Calculated properties

MACE-MPA-0 (machine-learned potential) run on monoclinic AgPbS₄SnY (P2/m, No. 10) finished: mean atomic volume = 24 Å3/atom
DFT-r2SCAN run on orthorhombic CoSiTi (Pnma, No. 62) finished: cell parameter a = 6.099 Å, length of lattice vector b = 3.693 Å, cell length c = 6.821 Å, calculated density = 5.831 g/cm³, mean distance to the closest neighbouring atom = 2.380 Å, average nearest-neighbor distance around Co (CN = 4) = 2.287 Å; vs expt.: a = 6.1 Å (powder, Guinier X-ray diffraction, on the paper's own axes)
DFT-r2SCAN run on Fe14CoPt (Pm-3m) finished: cell parameter a = 5.764 Å
DFT-r2SCAN run on hexagonal Cl₃La₄NS₃ (P6₃mc, No. 186), O atom occupying a N lattice site, 1 in every 4 substituted finished: cell parameter a = 9.430 Å, cell length c = 7.048 Å, mean dopant–neighbour distance over the 4 closest atoms = 2.369 Å, relative variation of the volume per atom = -0.295 %
DFT-PBEsol run on Ga3Al2P3Sb2 (R3m), (11-20) surface, 6.1 Å film finished: E_vac − E_VBM = 5.1 eV
PBEsol+DMFT run on V3Co4Ga (Fmmm) finished: calculated bandgap energy = 0.0 eV
r2SCAN+SOC run on rhombohedral Ba₃Cu₂Pt₇ (R3̄m, No. 166), neutral Pt vacancy (7-fold site), cell size N_atoms = 36 finished: DOS within ~0.4 eV of E_F = 0.422 states/eV per atom
DFT-r2SCAN run on hexagonal InSb₂ (P6/mmm, No. 191) finished: DOS within ~0.4 eV of E_F = 0.503 states/eV per atom
DFT-HSE06 run on orthorhombic AlAs₄Ga₅Sb₂ (Pmm2, No. 25) finished: cell parameter a = 4.132 Å, length of lattice vector b = 4.133 Å, cell length c = 17.49 Å
OFR2 run on monoclinic B₄Co₂FeNi (Pm, No. 6), Ga atom occupying a B lattice site (site 3 of 4), 1 in every 16 substituted (remark: doubtful: it includes the strain energy of another functional's geometry) finished: substitutional energy = 2.7 eV
DFT-HSE06 run on In6P2As3Sb (P2/m), (110) surface, 3.4 Å film finished: calculated bandgap energy = 0.3 eV
DFT-HSE06 run on trigonal Al₃As₆GaIn₂ (P3m1, No. 156), Ge atom occupying an In lattice site (site 2 of 2), 1 in every 8 substituted finished: calculated occupied-unoccupied gap = 0.000 eV
MACE-MPA-0 (machine-learned potential) run on 1T-tantalum(IV) sulfide, Pt atom occupying a Ta lattice site, 1 in every 9 substituted (remark: doubtful: it includes the strain energy of another functional's geometry) finished: substitutional energy = 2.7 eV
DFT (LDA) run on monoclinic CaCdI₄ (C2/m, No. 12), 2D sheet, layer count 2 finished: calculated bandgap energy = 2.3 eV
DFT-r2SCAN run on cubic As₄GaIn₃ (Pm3̄m, No. 221) finished: calculated density = 6.718 g/cm³, mean distance to the closest neighbouring atom = 2.804 Å, cell parameter a = 5.609 Å, average nearest-neighbor distance around In (CN = 6) = 2.804 Å, average nearest-neighbor distance around Ga (CN = 6) = 2.804 Å
DFT-PBEsol run on Hf6CN2 (P-31m), neutral N vacancy, 27-atom cell, from the pure elements finished: E_form = 4.4 eV
DFT-PBEsol run on CoPt2Al4 (R-3m), (0001) surface, 13.5 Å film finished: DOS within ~0.2 eV of E_F = 0.160 states/eV per atom
DFT-HSE06 run on A15 PdV₃, Si atom occupying a vanadium lattice site, 1 in every 24 substituted finished: substitutional energy = -1.1 eV
DFT-HSE06 run on Al3As2Sb (Pmn21), Zn substituting for Al (next to 4 As), 2.78% Zn finished: calculated occupied-unoccupied gap = 0.000 eV
DFT-r2SCAN run on monoclinic Cu₂GeO₄ (C2/c, No. 15), vanadium atom occupying a Ge lattice site, 1 in every 4 substituted finished: calculated widest DOS gap near the Fermi level E_F = 0.887 eV, calculated occupied-unoccupied gap = 0.000 eV
DFT-HSE06 run on TiNb2Ga2, (100) film, about 14 Å thick (on the ordered crystal's own axes) (remark: doubtful: the cells may be in different spin or electronic states, so their differences needn't come from the stated change) finished: DOS within ~0.2 eV of E_F = 0.630 states/eV per atom
DFT-r2SCAN run on monoclinic Ge₄Ni₃Pt (Pm, No. 6) finished: cell parameter a = 5.406 Å, length of lattice vector b = 3.519 Å, cell length c = 5.935 Å, β (conventional cell) = 90.11 °
DFT-r2SCAN run on tetragonal Ag₅Cu₃ (P4/mmm, No. 123), Au atom occupying an Ag lattice site (site 2 of 3), 1 in every 20 substituted finished: DOS within ~0.4 eV of E_F = 0.281 states/eV per atom
HSE12 run on In₃Zr₅, (110) surface slab, ~8 Å thick ({101} of the parent tetragonal lattice) finished: calculated bandgap energy = 0.0 eV
EAM (force field) run on monoclinic Fe₂Pd₅Pt₂ (C2/m, No. 12) finished: bulk modulus B = 224 GPa
DFT (LDA) run on tetragonal B₂C₂Ca (I4/mcm, No. 140), Na atom occupying a Ca lattice site, 1 in every 8 substituted (remark: doubtful: it includes the strain energy of another functional's geometry) finished: substitutional energy = 3.0 eV
MACE-MPA-0+D3(BJ) (machine-learned potential) run on orthorhombic CaGe₂O₅, Ag atom occupying a Ca lattice site, 1 in every 4 substituted finished: substitutional energy = 7.8 eV
DFT-HSE06 run on cubic GaMnRh₂ (Fm3̄m, No. 225), (110) facet, thickness t = 4.2 Å finished: spin polarization ratio near the Fermi energy = -28.37 %, maximum local spin moment = 4.389 μ_B
DFT-PBEsol run on C54 titanium disilicide, Li atom occupying a Ti lattice site, Li doping level: 8.33% finished: DOS within ~0.4 eV of E_F = 0.389 states/eV per atom
DFT-r2SCAN run on CaF2 (Pnma) finished: cell parameter a = 5.937 Å, length of lattice vector b = 3.565 Å, cell length c = 6.996 Å; vs expt.: a = 6.018, b = 3.614, c = 7.023 Å (single crystal, single-crystal X-ray diffraction, on the paper's own axes)
GW (G₀W₀@r2SCAN) run on monoclinic Cl₁₇FRe₆ (Cm, No. 8) finished: calculated widest DOS gap near the Fermi level E_F = 2.305 eV, calculated occupied-unoccupied gap = 2.305 eV
DFT-r2SCAN run on orthorhombic AlLaZn (Imm2, No. 44) finished: cell parameter a = 4.675 Å, length of lattice vector b = 7.764 Å, cell length c = 7.609 Å